Computed values

formula	symmetry	system	measured	method	remark	result
As<sub>2</sub>K<sub>4</sub>Zn	R-3m, rhombohedral	-	a = 5.753, c = 26.866 Å (293 K, diffraction structure refinement)	PBE	-	unit cell dimension a 5.789 Å; unit-cell edge length c 27.14 Å
Cl<sub>6</sub>Cs<sub>2</sub>Ti	Fm-3m, cubic	(111)-oriented surface, 17.6 Å thin film	-	revTPSS	doubtful: it includes the strain energy of another functional's geometry	specific surface energy 0.03 J/m²
BInP<sub>2</sub>	P3m1, trigonal	(11-20)-oriented surface, 7.3 Å thin film	-	PBE+D3(BJ)	-	VBM depth below vacuum 4.84 eV
GeMoSi<sub>5</sub>W<sub>2</sub>	Cm, monoclinic	-	-	PET-OMAD-S (machine-learned potential)	-	volume per atom 13.6 Å³/atom